Simulation summary

UPtAl (P-62m, no. 189) by r²SCAN => largest atomic moment 2.16 μB, magnetisation 0.00 T, size of the spin polarisation at Fermi level 0.00 %, lead of parallel spins over the best other order -5 meV per magnetic atom; vs measured: ordered moment 1.16 μB (for U, 2 K, polarized neutron diffraction), saturation moment per atom 0.46 μB (magnetisation along the easy c axis)
CsGd2CuS4 (Cmcm, no. 63) by r²SCAN => largest atomic moment 6.96 μB, magnetisation 0.00 T, lead of parallel spins over the best other order -4 meV per magnetic atom
Ba6AgP2 (P-31m, no. 162) by r²SCAN (remark: the magnetic order is undecided) => largest atomic moment 0.06 μB, magnetisation 0.02 T, size of the spin polarisation at Fermi level 59 %
Li32Ta31SiO64 (Cm, no. 8) by r²SCAN (remark: the magnetic order is undecided) => largest atomic moment 0.12 μB, magnetisation 0.01 T
La3ZnO6 (Cmc2_1, no. 36) by r²SCAN => largest atomic moment 0.46 μB, magnetisation 0.07 T, lead of parallel spins over the best other order 4 meV per magnetic atom
Cu3Mn3O8 (C2/m, no. 12) by r²SCAN (remark: the magnetic order is undecided) => largest atomic moment 2.72 μB, magnetisation 0.66 T, size of the spin polarisation at Fermi level 100 %
Co7Pt (P-6m2, no. 187) by r²SCAN => largest atomic moment 1.99 μB, magnetisation 1.68 T, size of the spin polarisation at Fermi level 64 %, lead of parallel spins over the best other order 150 meV per magnetic atom
Fe5B3 (I4/mcm, no. 140) by r²SCAN => largest atomic moment 2.42 μB, magnetisation 1.88 T, size of the spin polarisation at Fermi level 21 %, lead of parallel spins over the best other order 103 meV per magnetic atom
PbCuO2 (Imma, no. 74) by r²SCAN => largest atomic moment 0.55 μB, magnetisation 0.00 T, lead of parallel spins over the best other order -79 meV per magnetic atom
Ca7MnRu16O48 (P-31m, no. 162) by r²SCAN (remark: the magnetic order is undecided) => largest atomic moment 4.22 μB, magnetisation 0.07 T
Mn2VAl (Fm-3m) by r²SCAN => largest atomic moment 3.30 μB, magnetisation 0.88 T, size of the spin polarisation at Fermi level 11 %; vs measured: ordered moment 1.5 μB (L21, for Mn, 298 K, neutron powder diffraction), saturation moment per atom 0.455 μB (L2_1)
VFe14Ga (Cmmm) by r²SCAN => largest atomic moment 2.83 μB, magnetisation 2.07 T, size of the spin polarisation at Fermi level 23 %
Ti11O18 (P1, no. 1) by r²SCAN (remark: the magnetic order is undecided) => largest atomic moment 0.13 μB, magnetisation 0.01 T, size of the spin polarisation at Fermi level 10 %, lead of parallel spins over the best other order 1 meV per magnetic atom
Fe2Pt (I4/mmm) by r²SCAN => largest atomic moment 3.20 μB, magnetisation 0.00 T, size of the spin polarisation at Fermi level 0.00 %, lead of parallel spins over the best other order -16 meV per magnetic atom
Eu4H9 (I4/mmm, no. 139) by r²SCAN => largest atomic moment 6.52 μB, magnetisation 1.85 T, size of the spin polarisation at Fermi level 98 %, lead of parallel spins over the best other order 19 meV per magnetic atom
Ag8MnSb7S8 (P1, no. 1) by r2SCAN+rVV10 (remark: the magnetic order is undecided) => largest atomic moment 4.08 μB, magnetisation 0.08 T, lead of parallel spins over the best other order 1 meV per magnetic atom